Computed values

| Formula | Space group | Case | Functional | Formation energy [eV/atom] | experimental value |
|---|---|---|---|---|---|
| PtGa2Se4 | I4/m | - | r2SCAN+rVV10 | -0.58 | - |
| RbBF4 (rubidium fluoroborate) | P213, no. 198 | no spin | r²SCAN | -3.22 | RbBF4 (Pnma): formation enthalpy = -1880 kJ/mol (298.15 K, National Bureau of Standards critical evaluation of thermochemical measurements) |
| Cs2AgGeBr4Cl2 | P4/mmm, no. 123 | - | r2SCAN+rVV10 | -1.31 | - |
| OsRhIr2Al4 | P4/mmm, no. 123 | - | PBE | -0.87 | - |
| Zn2FeTaO6 | R3, no. 146 | - | r2SCAN+U | -2.21 | - |
| Sc7Zr10Ru3 | P1 | - | r²SCAN | -0.10 | - |
| La3Bi3Te2 | I4/mmm, no. 139 | - | r²SCAN | -1.34 | - |
| PdP2 (palladium diphosphide) | Cmmm, no. 65 | - | r²SCAN | -0.37 | - |
| Al2BP3O12 | P1 | - | r²SCAN | -2.72 | - |
| LiSr2CuAs2 | P-6m2, no. 187 | - | r2SCAN+rVV10 | -1.07 | - |
| CaI2 (calcium diiodide) | P-3m1, no. 164 | - | rev-vdW-DF2 | -1.67 | formation enthalpy = -535.9 kJ/mol (298 K) |
| LiLaWH9 | P-6m2, no. 187 | - | PBEsol | -0.37 | - |
| Ca4MgTi2N6 | C2/m, no. 12 | - | r²SCAN | -1.34 | - |
| Nb6PtAg | Pm-3 | - | PBE | -0.12 | - |
| TlSbP2Se6 | P21 | - | r2SCAN+rVV10 | -0.26 | - |
| KLiBe2F6 | P42/n, no. 86 | - | r2SCAN+rVV10 | -3.38 | - |